Calculated properties

[the Hubbard-I limit (on PBEsol, with multiplets scaled to measurement)] EuGaAlS4 (Ama2): f-ion valence in the Hubbard-I approximation = 2
[the Hubbard-I limit (on PBEsol, with multiplets scaled to measurement)] Eu2TiO4 (I4/mmm): f-ion valence in the Hubbard-I approximation = 2
[the Hubbard-I limit (on PBEsol, with multiplets scaled as the lanthanides' are)] UPtGe (Imm2): f-ion valence in the Hubbard-I approximation = 4, energy to transfer an electron from the valence band to the f shell (Hubbard-I) = 0.4 eV
[the Hubbard-I limit (on PBEsol, with multiplets scaled to measurement)] Gd2InGe2 (P4/mbm): f-ion valence in the Hubbard-I approximation = 3, energy to transfer an electron from the valence band to the f shell (Hubbard-I) = 4.6 eV
[the Hubbard-I limit (on PBEsol, with multiplets scaled to measurement)] Ce2MnN3 (Immm): f-ion valence in the Hubbard-I approximation = 3, energy to transfer an electron from the valence band to the f shell (Hubbard-I) = 5.5 eV
[the Hubbard-I limit (on PBEsol, with multiplets scaled to measurement)] EuReB4 (Cmmm): f-ion valence in the Hubbard-I approximation = 3, energy to transfer an electron from the valence band to the f shell (Hubbard-I) = 0.7 eV